MoBO₄ [I4̄, no. 82] by OFR2 -> magnetic moment per atom 0.17 μB per atom
TaNbS [#99], 1 + 1 superlattice by rev-vdW-DF2 -> DOS near E<sub>F</sub> (about ±0.4 eV) 0.550 states/eV per atom
NbCo<sub>4</sub>Cu [#216] by OFR2 (remark: doubtful: it includes the strain energy of another functional's geometry) -> formation energy -0.04 eV atom⁻¹
D03 Fe<sub>3</sub>Ge by DFT-PBEsol -> DOS near E<sub>F</sub> (about ±0.4 eV) 0.841 states/eV per atom, spin polarization P close to the Fermi level -6.39 %, largest on-site spin moment 2.592 Bohr magnetons [experimental value: Fe3Ge (Pm-3m): ordered moment 2.2 μB (for Fe, by magnetisation measurements)]
Al<sub>2</sub>AsP [#187], 1 + 1 superlattice by DFT (LDA) -> incompressibility 103 GPa
Hf<sub>4</sub>InGaC<sub>2</sub> [#166], 2 + 2 superlattice by PET-MAD-S 1.6 (machine-learned potential) -> formation energy -0.84 eV atom⁻¹
TaCo [#221] by PBEsol+DMFT (remark: not the ground state) -> largest long-lived d-shell local moment in the paramagnetic state 0.698 Bohr magnetons, largest instantaneous d-electron local moment 1.551 Bohr magnetons, quasiparticle mass enhancement 1.924
TaNbS<sub>4</sub> [#187], 1 + 1 superlattice by OFR2 -> DOS near E<sub>F</sub> (about ±0.4 eV) 0.674 states/eV per atom